According to r²SCAN+rVV10, TiNF [Imma] has an average volume per atom of 12.4 A^3/atom. According to r²SCAN+D4, MoTeS [I-4m2] has a theoretical density of 6.32 g/cm^3, an energy relative to the most stable decomposition products of 48 meV per atom and a total density of states (TDOS) at E_F of 0.88 per eV per atom. According to r²SCAN+U, MnCrO3(OH) [P2_1] has a theoretical density of 4.86 g/cm^3. At the r²SCAN+rVV10 level, AlO(OH) [P2_1] shows an average volume per atom of 8.8 A^3/atom. As measured, AlO(OH) (Pnma) has a volume of 7.38 Å³/atom (diffraction). At the r²SCAN+U level, CaTiF4 [I41/amd] shows a total magnetic moment per atom of 0.33 μ_B/atom. According to r²SCAN, EuZr2NbN4 [P63/mmc] has a theoretical density of 8.00 g/cm^3, an energy relative to the most stable decomposition products of 51 meV per atom, an energy of cohesion of 6.53 eV atom⁻¹ and a total density of states (TDOS) at E_F of 0.29 per eV per atom. According to r²SCAN+D4, LuBiTe2S [R3m] has a calculated band gap of 0.79 eV. According to r²SCAN, B2 MgPd has an average volume per atom of 15.7 A^3/atom. Experimentally, it has a volume of 15.78 Å³/atom (diffraction). At the HSE06 level, NbO2I [Pnma] shows a calculated band gap of 1.93 eV. According to r²SCAN+rVV10, SbAsP2 [P2_12_12_1] has a formation energy from the elements of 0.06 eV atom⁻¹. According to r²SCAN, BiAlO4 [I41md] has a K_0 of 180 GPa. At the r²SCAN+U level, NaFeO3 [Pm-3m] shows an average volume per atom of 10.4 A^3/atom. According to r²SCAN+U, MnScO3 [R-3] has a formation energy from the elements of -2.90 eV atom⁻¹. According to r²SCAN, AlVO4 [P2/c] (no spin) has a formation energy from the elements of -2.80 eV atom⁻¹. At the r²SCAN+rVV10 level, NiSnO2(OH)2 [P21] shows a largest site-resolved magnetic moment of 1.64 μB, a saturation magnetization of 0.00 T and an energy change from FM to the most stable non-FM ordering of -19 meV per magnetic atom. At the r²SCAN level, MnFe3CoB5 [P2_1/m] shows a formation energy from the elements of -0.28 eV atom⁻¹. According to HSE06, Na2Li2B2O5 [Cmcm] has a calculated band gap of 6.26 eV. At the r²SCAN+rVV10 level, K2OsO2Cl4 [I4/mmm] shows a total magnetic moment per atom of 0.00 μ_B/atom. According to r²SCAN, TiAuGa [P6_3/mmc] has an average volume per atom of 16.4 A^3/atom. According to r²SCAN, AgZrF6 [I4/mmm] has a calculated E_g (direct) of 0.96 eV. At the r²SCAN level, ScOs2C2 [P-3m1] (NM calculation) shows a K_0 of 231 GPa. At the G0W0@r²SCAN level, Li2SiN2 [I-42d] (start: r²SCAN) shows a lowest direct QP gap from one-shot GW starting from r2SCAN of 6.89 eV and an E_g,dir − E_g (G0W0 on r2SCAN) of 0.22 eV. According to r²SCAN, KBiSe2 [R-3m] has a theoretical density of 5.51 g/cm^3, an energy relative to the most stable decomposition products of -59 meV per atom and an energy of cohesion of 2.97 eV atom⁻¹. According to r²SCAN, cuprostibite (Cu2Sb) has a total magnetic moment per atom of 0.00 μ_B/atom. At the r²SCAN+U level, KFeOF2 [Imma] shows a theoretical density of 3.85 g/cm^3 and an energy relative to the most stable decomposition products of 56 meV per atom. At the r²SCAN+D4 level, LiAgTe2F10 [C2/c] shows a calculated E_g (direct) of 4.26 eV. At the r²SCAN+rVV10 level, AgMnF3 [Pnma] shows a maximal altermagnetic spin-splitting energy of 0.02 eV, an average AM spin splitting of 0.003 eV and an altermagnetic (AM) stabilisation energy ΔE = min(E_non-AM) − min(E_AM) of 13.4 meV per magnetic atom. At the r²SCAN level, Tl2OsSbO6 [Imm2] shows a largest site-resolved magnetic moment of 1.16 μB, a saturation magnetization of 0.00 T, an abs(P(E_F)) of 0.0 % and an energy change from FM to the most stable non-FM ordering of -109.7 meV per magnetic atom. At the PBE level, Lu2Ni3Si5 [Ibam] shows a formation energy from the elements of -0.74 eV atom⁻¹. According to r²SCAN, LiLa4AuO8 [Cmmm] has a calculated E_g (direct) of 2.11 eV. According to r²SCAN+rVV10, KNiO2 [Pmmn] has a formation energy from the elements of -1.24 eV atom⁻¹. At the r²SCAN+rVV10 level, EuI2 [P21/c] shows an average volume per atom of 39.8 A^3/atom. In the lab, it shows a volume of 41.04 Å³/atom (diffraction).